crystal; symmetry; case; theory; result; observed
ordered AlAs0.5Sb0.5; #31; in the unit cell of Ga2AsSb; PBE0; computed band gap 2.18 eV; -
sudburyite (PdSb); #194; -; r²SCAN; volume 20.6 Å³/atom; volume 20.10 Å³/atom (diffraction)
HfZrBr4Cl4; #3; -; PBE0; computed band gap 4.80 eV; -
LiScF4; #166; in the unit cell of LiGaF4; PBE; "mean distance to the nearest neighbour 2.057 Å; mean distance from the Sc site to its 2 nearest neighbours 1.965 Å"; -
Ta2O5; #59; ε_[010] = -2.25%, uniaxial; PBE; "longest distance from O to its first shell of neighbours 2.176 Å; mean transverse strain 0.783 %"; -
La2NiSiO6; P4/mmm; -; SevenNet-0 (machine-learned potential); "shear modulus (Hill average) 83.25 GPa; Young's modulus (Hill average) 215.7 GPa; elastic constant C11 307.7 GPa; elastic constant C12 100.6 GPa; elastic constant C13 115.9 GPa; elastic constant C33 302.5 GPa"; -
Ir2Co3; #71; (001) biaxial strain, ε∥ = -2.25%, ε⊥ = 0; r²SCAN; "density of states within about 0.2 eV of the Fermi level 1.019 states/eV per atom; spin polarisation near the Fermi level -34.06 %; largest spin moment on one atom 1.935 μB"; -
LaHfNO2; I212121; -; SCAN; hole mass (harmonic mean over directions) 1.164 m_e; -